{"compound": "melilite Sr2CoGe2O7", "system": "Cu dopant on a Co site, site fraction 1/4", "method": "DFT-PBEsol", "substitution energy [eV]": 0.2}
{"compound": "PbSnO3", "space_group": "R-3", "system": "(11-20) surface, 8.2 Å film", "method": "DFT-r2SCAN", "calculated band gap [eV]": 3.1, "observed": "bulk PbSnO3 (Fd-3m): band gap 2.8 eV (powder, UV-vis diffuse reflectance)"}